Simulation summary

rhombohedral TlCrS₂ in R3m, #160 was studied in r2SCAN, where its V/N equals 20.1 Å3/atom. As measured, TlCrS2 (R3m) has a volume of 19.80 Å³/atom (diffraction).

Within r2SCAN+U+rVV10, triclinic VTcCl₆ in P-1, #2 is found to have a maximum local moment m_max of 2.26 Bohr magnetons and a magnetization of 0.00 T.

Within r2SCAN+rVV10, tetragonal SrBiO₂Cl in I4₁/amd, #141 is found to have a V/N of 20.0 Å3/atom.

monoclinic Li₄SnO₄ in C2/m, #12 was studied in r2SCAN, where its V/N equals 10.4 Å3/atom.